First-principles data

GaN (gallium mononitride), (11-20) biaxial strain, ε = +1.5%; GFN1-xTB (tight binding); volume per atom: 13.2 Å³/atom; vs lab value: unstrained GaN (P63mc): volume 11.52 Å³/atom (diffraction)
h-boron nitride, external pressure of 2 GPa; r²SCAN+rVV10; volume per atom: 8.5 Å³/atom; vs lab value: BN (P63/mmc) at ambient pressure: volume 9.04 Å³/atom (diffraction)